Computed values

Crystal; Space group; Case; Theory; Remark; Formation energy [eV/atom]; observed
SrCoS2; P4/nmm; -; r2SCAN meta-GGA; doubtful: the cells may be in different spin or electronic states, so their differences needn't come from the stated change; -1.30; -
HfLiPbRh; #216; -; revTPSS; -; -0.47; -
CdHgMgS₃; #156; -; PET-OMAD-S+D3(BJ) (machine-learned potential); -; -0.79; -
Bi₄Se₃; #12; -; optB86b-vdW; doubtful: it includes the strain energy of another functional's geometry; -0.26; -
LaEuAg2Cu2Ge4; C222; -; r2SCAN meta-GGA; -; -0.47; -
Mn6InGa3Al2; Cm; -; MS0; doubtful: it includes the strain energy of another functional's geometry; -0.19; -
LaPt₃RhRu; #74; -; SevenNet-l3i5 (machine-learned potential); -; -0.54; -
AsSb₂SeY₄; #74; ordering with Imma symmetry, 46% of pairs unlike; PET-OMat-S (machine-learned potential); -; -1.43; -
MoS₈TiV₂; #25; -; rVV10; -; -1.03; -
Mg3Pb4S7; R-3m; -; DFT (PBEsol); -; -0.89; -
Sn3Zn2SeTe4; R3m; -; PET-OMat-S (machine-learned potential); -; -0.28; -
In₂O₆PtSn; #146; -; DFT (PBEsol); -; -1.17; -
Ir₂Rh₂Y₃Zr; #99; -; vdW-DF-C09; doubtful: it includes the strain energy of another functional's geometry; -0.84; -
HfPd₉Si₂; #123; -; DFT-LDA; -; -0.62; -
Co₄MoRu; #216; -; r2SCAN meta-GGA; doubtful; 0.04; -
SnBiSe3; R-3; -; DFT-LDA; -; -0.28; -
RbFeF6; R-3; -; vdW-DF-cx; doubtful: it includes the strain energy of another functional's geometry; -2.38; -
Ba₃MoN₃; #63; -; PET-OMat-S (machine-learned potential); -; -0.70; -
Cu₄GeHf₃Si; #174; -; AM05; doubtful: it includes the strain energy of another functional's geometry; -0.53; -
CuPt₃Rh; #107; -; LAK; doubtful: it includes the strain energy of another functional's geometry; -0.04; -
Pt₂SSeTe₂; #160; -; rVV10; -; -0.02; -
CdMg₆Pd₈Zn; #65; -; DFT (PBEsol); -; -0.65; -
TaVW₂; #225; -; DFT (PBEsol); -; -0.05; -
N₂OTe₃; #9; -; SOGGA11; doubtful: it includes the strain energy of another functional's geometry; 0.65; -
Ag₂Ga₃Y₂; #12; -; DFT (PBEsol); -; -0.50; -
AsCuK₄LiP; #8; -; r2SCAN meta-GGA; -; -0.51; -
GeIrTe₄; #10; -; rVV10; -; -0.13; -
PtZn₃; #139; -; BLYP; -; -0.34; -
AgAlInSc; #47; -; DFT (PBEsol); -; -0.35; -
Al₂Ba₂O₅; #123; -; MS2; doubtful: it includes the strain energy of another functional's geometry; -2.80; -
alpha2-AlTi₃; -; -; rVV10; doubtful: it includes the strain energy of another functional's geometry; -0.28; formation enthalpy -100 kJ/mol
CuIrLa; #74; -; MS-PBEl; doubtful: it includes the strain energy of another functional's geometry; -0.44; -